Compound, Symmetry, System, Functional, Remark, Result, experiment
GaAs, F-43m, "Mg on Ga's site at the intrinsic stacking fault on (111), charge -1", HSE06 on r²SCAN geometries (VASP), not checked against measurements; uncertain by about 0.005 eV from the potential step across the fault, "dopant segregation energy at the site closest to the fault plane, taken from the side of the polar fault with the lower dopant energy, negative values meaning segregation is favored -0.041 eV", -
gaseous Ga(allyl)Me, -, name: (allyl)(methyl)gallium, binary-encounter-Bethe (BEB) theory on Hartree-Fock orbitals with an ωB97M-V threshold, not checked against measurements, total electron impact ionisation cross-section at 8 eV 0.214 Å²; total electron impact ionisation cross-section at 10 eV 0.776 Å²; total electron impact ionisation cross-section at 12 eV 1.52 Å²; total electron impact ionisation cross-section at 15 eV 2.84 Å²; total electron impact ionisation cross-section at 20 eV 5.86 Å²; total electron impact ionisation cross-section at 30 eV 10.0 Å², -
single C dopant replacing a host atom 2.2 Å under the Ta(110) surface, -, off-site relaxation of C, rev-vdW-DF2, "metastable, as a structure with a displaced host atom lies over 1 eV lower", C z-coordinate relative to the top atoms of the clean slab (positive towards vacuum) -1.28 angstrom; C offset from the lattice site 1.51 angstrom; nearest-neighbor C–Ta distance 2.10 angstrom; partial charge on C from Bader analysis -1.61 e; max. host atom displacement 0.43 angstrom, -
InGaZnO4 in the amorphous phase, -, "O atom (bonded to 2 In, 1 Ga and 1 Zn; 2.97 Å from the defect) at an O vacancy holding one H (charge -1; as H on metal; the missing O was bonded to 3 In; nearest metals In at 1.9 Å, In at 2.0 Å, In at 2.2 Å, Zn at 3.0 Å and In at 3.1 Å)", LAK on r²SCAN geometries, "such values missed their lab check; a learned potential made the glass; it may ionize in a larger cell; metals trap two of the electrons, and in HSE06 such forms are almost never as stable as charge +1", C_Q (e²qQ/h) of ¹⁷O 2.68 MHz, -
the reaction SiIN(CH3)2* → N(CH3)2* + SiI* on Si-terminated tetragonal MoSi2(112), -, -, rev-vdW-DF2, not checked against measurements; the surface itself rearranges, ΔE of reaction with adsorbates at infinite separation 0.03 eV, -
RhAl, Pm-3m, "randomly placed Cu atoms on Al sites, 2.8 per 100 lattice sites, or 6% of the Al sites", DFT-PBEsol, -, d_min(Cu–Cu) 2.92 angstrom; minimum Cu–Al nearest-neighbor distance 2.91 angstrom; minimum Cu–Rh nearest-neighbor distance 2.56 angstrom; d_min(Al–Al) 2.95 angstrom; minimum Al–Rh nearest-neighbor distance 2.51 angstrom; d_min(Rh–Rh) 2.94 angstrom, -
"wz-AlN:Ga,Y with 4.17% Ga and 4.17% Y as percentages of all cation sites", -, "no applied stress, one SQS realization with cell contents Al44Ga2Y2N48, uniformly poled (one domain)", DFT-HSE06, not checked against measurements, piezoelectric stress coefficient e33 1.57 C/m2; piezoelectric stress coefficient e31 -0.62 C/m2; piezoelectric stress coefficient e15 -0.35 C/m2; effective e31 of a clamped film -1.12 C/m2, -
bare TiN(100), -, "F atom (in C4F5; bonded to C, and to Ti of the surface) of reacted hexafluorobutadiene (split into C4F5 (on Ti) and F (on Ti)), coverage 0.86 per nm²", PBEsol ΔSCF on r²SCAN+rVV10 geometries, not checked against measurements; other products may be lower, F 1s XPS chemical shift from F in the 1.35 Å F–C bond of gas-phase C4F6 (work function of the adsorbate-free surface added) -3.43 eV, -
O_i near the a-Al2O3/a-InGaZnO4 interface, -, "2.3 Å deep in the amorphous InGaZnO4 measured from interface #1, number of bonds: 2 to O for charge +2 e, 2 to Ga and 1 to Zn for charge -2 e", TASK, one site in one model; one charge is only metastable; the glass itself may hold the carrier; includes a wider rearrangement of the stack; the defect moves or rebonds away from this site; the same calculation in HSE06 missed its lab check, thermodynamic charge-state transition energy (+2/0) measured from the valence band top of amorphous InGaZnO4 -0.20 eV, -
Pt2YSi2, P4/nmm, r²SCAN geometry, DFT-PBEsol, -, areal ballistic conductance for transport normal to the (001) plane 0.450 ×10¹⁵ S/m²; areal ballistic conductance for transport normal to the (100) plane 0.697 ×10¹⁵ S/m²; areal ballistic conductance for transport normal to the (110) plane 0.687 ×10¹⁵ S/m²; areal ballistic conductance for transport normal to the (101) plane 0.668 ×10¹⁵ S/m²; areal ballistic conductance for transport normal to the (111) plane 0.671 ×10¹⁵ S/m², -
an isolated pair of neutral Be and Lu atoms, -, "lowest electronic state found, head-on collision, by centre-of-mass energy", scalar-relativistic ωB97M-V, not checked against measurements, classical turning point at 1 eV 2.051 angstrom; classical turning point at 3 eV 1.766 angstrom; classical turning point at 10 eV 1.357 angstrom; classical turning point at 30 eV 1.063 angstrom; classical turning point at 100 eV 0.794 angstrom; classical turning point at 300 eV 0.573 angstrom, -
gas-phase dissociation MoCp2(OH)⁻ → MoCp2⁻ + OH, -, -, ωB97M-V//ωB97X-D3(BJ), not checked against measurements, energy of dissociation at 0 K 3.35 eV, -
the aqueous cleavage of the Si-Si bond of Si(SiH3)(CH3)(OH)-SiH3 (a cluster model of silicon with carbon) by water, -, "3 further explicit waters, in pure water, direct path with no adduct", DLPNO-CCSD(T)/CBS//B3LYP-D4 plus ωB97M-V/SMD solvation, "this method missed its lab check; in ωB97M-V/SMD it lies below a neighboring minimum, so is no barrier from that side", "relative Gibbs energy of TS2 (2 H transfers, 25 °C, separated reactants = 0) 90.3 kJ mol⁻¹", -
"reaction HCO(a) → CH(a) + O(a) on IrSi(011), Si termination, b < a < c axis convention", -, -, rev-vdW-DF2, this method missed its lab check, energy barrier for the surface reaction from the adsorbed initial state 1.26 eV, -
gas-phase DEA reaction WCl2Br + e⁻ → WCl2 + Br⁻, -, -, r²SCAN-D4//ωB97X-D3(BJ), not checked against measurements; a ground state's spin is unsure, thermochemical threshold at 0 K 0.58 eV, -
native copper oxide modeled as Cu2O(100) with 5.6 bridging OH nm⁻², -, "reaction O-H* + MoO2Br2 → O-MoO2Br* + HBr, cell footprint 1.43 nm²", HSE06-D3(BJ)//r²SCAN+rVV10, not checked against measurements, energy change of reaction from isolated reactants to adsorbed products -1.20 eV; energy of the separated products relative to the separated reactants -0.66 eV; ΔE_des (gaseous product) 0.53 eV, -
perovskite SrTiO3 with 6 Zr for Ti in 8 formula units, -, "one quasi-random cell, stress-free, space group P21, pseudocubic axes a ≤ b ≤ c, single domain at 0 K and fixed strain", r²SCAN+rVV10 with PBEsol's Born charges and ε∞, "not checked against measurements; the cell is polar, so this may be a frozen ferroelectric's response; omits the quantum motion that keeps real SrTiO3 non-polar", large-signal permittivity along a over ±1 MV/cm 52.7; field-induced polarization along a at 1 MV/cm 4.58 μC/cm²; volumetric energy density on charging to 1 MV cm⁻¹ along a 2.26 J/cm³, -
copper, Fm-3m, "cleavage fracture along a (111) sheet of B_i defects, B areal density 4.52 nm⁻², i.e. 1 per 4 in-plane primitive cells, uncharged cell, interlayer spacing 2.06 Å at the cut", r²SCAN+rVV10 on r²SCAN geometries, not checked against measurements, "rigid ΔW_sep per B atom (doped minus pure crystal) 0.57 eV; maximum traction under rigid separation (estimated at the r2SCAN peak-traction opening) 25.7 GPa; relative change in maximum cleavage stress with respect to the pristine crystal, estimated at the separation where the r²SCAN traction peaks 7.0 %", -
gas-phase dissociative ionization e⁻ + GaMe2(AsH3) → GaMe(AsH3)⁺ + CH3 + 2 e⁻, -, -, B2GP-PLYP-D3(BJ)//ωB97X-D3(BJ), not checked against measurements, thermochemical threshold at 0 K 8.46 eV, -
"a rearranged form of bare monoclinic HfO2(001), after adsorbing 11.4 HF per nm²", -, 1.05 nm² cell, r²SCAN+rVV10, "a rebuilt layer, which a real surface needn't reach", mean Bader charge of added H bonded to 1 O 0.63 e; average H-O distance for added H with 1 bonded O neighbors 0.970 angstrom, -
Si–Si bond cleavage in the silicon cluster model Si(SiH3)(OH)2-SiH3 by OH⁻ in the presence of N(CH3)4⁺ in aqueous solution, -, "3 extra explicit H2O, [preassociated etchant] = 1 M, associative mechanism", PBE0-D3(BJ)/SMD//B3LYP-D4, this method missed its lab check, "effective activation Gibbs energy at 25 °C (maximum rise above the lowest preceding minimum, reactants included) 59.9 kJ mol⁻¹; log10 of the per-bond transition state theory rate in s⁻¹ at 25 °C with 1 M preformed etchant complex 2.3", -
O2 adsorbed on O-precovered Ir(111) with 9.7 O atoms per nm², -, 1.03 nm² of surface per periodic cell, r²SCAN+rVV10//rev-vdW-DF2, "the same calculation in rev-vdW-DF2 missed its lab check on clean surfaces; the layer rearranges into a higher form than its reference, and a lower one may exist; the search may have missed a lower arrangement of the layer", "adsorption energy, with more negative values meaning stronger binding -0.48 eV; adsorption energy difference from the bare surface (positive if weaker) 1.07 eV", -
hydrogenated amorphous carbon (a-C:H) with 36% H (modelled as C96H54), -, "one NH3 molecule, at one cell's bottleneck, in a ring of 21 C atoms, centred 1.25 Å from the nearest atom of the undisturbed glass, closest contact H to H 1.65 Å", transition-state theory on r²SCAN+rVV10, "not checked against measurements; the glass is a bond-switching model; may hold only below about 10^4 Pa; for the intact gas, which may also react with the glass; uncertain by an order of magnitude or more; a real film may be far more permeable", decadic logarithm of the gas permeability coefficient in mol·m⁻¹·s⁻¹·Pa⁻¹ for that cell at infinite dilution and 25 °C -38.8, -
amorphous SiO2 with a monoclinic HfO2(001) overlayer, -, O atom (bonded to 3 Hf at 2.03 to 2.24 Å; 2.2 Å from the defect's centre; 2.9 Å into the monoclinic HfO2 from the interface) at an O vacancy (charge +2; 1.8 Å into the monoclinic HfO2 from the interface) in a stack, HSE06 ΔSCF, atoms' shifts narrowly missed their lab check; one small model of the interface; atoms move off their sites, O 1s core-electron binding energy (CEBE) minus its mean inside the monoclinic HfO2 without the defect 0.59 eV, -
"MFM capacitor at V = 0 (film: Pca21 Hf0.5Zr0.5O2 (001), both electrodes: TiN (111) with Ti termination)", -, "8 cation planes thick, ordered alloy, rock-salt TiN strained to fit the film, abrupt single-domain model, polarization counted from cubic fluorite, with 1/6 O removed for each outermost cation at its top interface, polarized away from the top interface", PBEsol on r²SCAN+rVV10 geometries, not checked against measurements; the film became distorted at an interface, out-of-plane electric field in the film (negative when opposite to the polarization) -1.4 MV/cm, -
HfF4 (100) with one HfF4 unit added, -, "ligand transfer F* + BCl3 → Cl* + BFCl2, which hands Cl to the added Hf atom (originally bonded to 6 F), simulation cell with a 1.52 nm² cross-section parallel to the surface", transition-state theory on HSE06-D3(BJ)//r²SCAN+rVV10, r2SCAN+rVV10 missed its lab check on barriers; a higher saddle may lie on the way, "log10 of the rate of passing over the activation barrier in s⁻¹ per available site, gas reactant at 1 Torr, 150 °C 3.6; log10 of the rate of passing over the activation barrier in s⁻¹ per available site, gas reactant at 1 Torr, 250 °C 3.0; log10 of the rate of passing over the activation barrier in s⁻¹ per available site, gas reactant at 1 Torr, 350 °C 2.7; base-10 logarithm of the forward rate constant in s⁻¹ at 150 °C, with the adsorbed state as the initial state 8.1; base-10 logarithm of the forward rate constant in s⁻¹ at 250 °C, with the adsorbed state as the initial state 9.2; base-10 logarithm of the forward rate constant in s⁻¹ at 350 °C, with the adsorbed state as the initial state 10.0", -
P21/c monoclinic phase of ZrO2 with Ca dopants at 3.12% of cation sites and charge-neutralizing O vacancies at 1.56% of sites, -, "σ = 0, single SQS configuration, Zr31CaO63", r²SCAN+rVV10, not checked against measurements, shortest edge length of the pseudo-cubic unit cell 5.143 angstrom; intermediate pseudocubic lattice parameter 5.229 angstrom; long-axis lattice parameter of the pseudocubic cell 5.310 angstrom, -
an adlayer of atomic F on Co(0001), -, 0.85 nm² cell, optB88-vdW//rev-vdW-DF2, not checked against measurements, "mean formation energy per adsorbate at 1.2 per nm², against F2(g) -3.22 eV; mean formation energy per adsorbate at 4.7 per nm², against F2(g) -3.25 eV; mean formation energy per adsorbate at 7.1 per nm², against F2(g) -3.23 eV; mean formation energy per adsorbate at 9.4 per nm², against F2(g) -3.18 eV; mean formation energy per adsorbate at 11.8 per nm², against F2(g) -3.10 eV; mean formation energy per adsorbate at 14.1 per nm², against F2(g) -3.01 eV", -
Sn2Ni3, Pnma, lattice constants ordered as b < a < c, DFT-r2SCAN, -, length of lattice vector a 7.092 angstrom; unit cell dimension b 5.160 angstrom; unit-cell edge length c 8.117 angstrom, "a = 7.121, b = 5.193, c = 8.145 Å (powder XRD, on the paper's own axes)"
the gas-phase reaction HfCpCl3 + Si(OH)2(OSiH3)2 → Hf(OSi(OH)(OSiH3)2)Cl3 + CpH, -, second reactant: a molecular model of a geminal silanol; surface modeled: silica, ωB97X-D3(BJ), -, r(Hf–C) of the reacting bond in the first reactant 2.47 angstrom; Mayer bond order of the reacting Hf-C bond in the first reactant 1.82; Hirshfeld partial charge on the Hf atom of the first reactant 0.56 e; length of the hydrogen–oxygen bond that reacts in the second reactant 0.96 angstrom; H–O Mayer bond order in the second reactant (reacting bond) 0.93, -
a-TiO2 (4.1 OH/nm²), -, "reaction Mo(CO)6 → Mo(CO)5* + CO, 1.46 nm² surface unit cell, gas-phase pressure of 10 Pa", transition-state theory on optB88-vdW//r²SCAN+rVV10, r2SCAN+rVV10 missed its lab check on sticking probabilities; one patch of a glass that a learned potential made, "log10 of the net rate per site in s⁻¹ at 150 °C, ignoring competing reactions -6.9; log10 of the net rate per site in s⁻¹ at 250 °C, ignoring competing reactions -5.6; log10 of the net rate per site in s⁻¹ at 350 °C, ignoring competing reactions -4.7; log10 of the net rate per site in s⁻¹ at 450 °C, ignoring competing reactions -4.1", -
elementary step CHCCHCC* + * → CCHCC* + CH* on Ru(0001), -, -, rev-vdW-DF2, not checked against measurements, ΔE of reaction with adsorbates at infinite separation 0.07 eV, -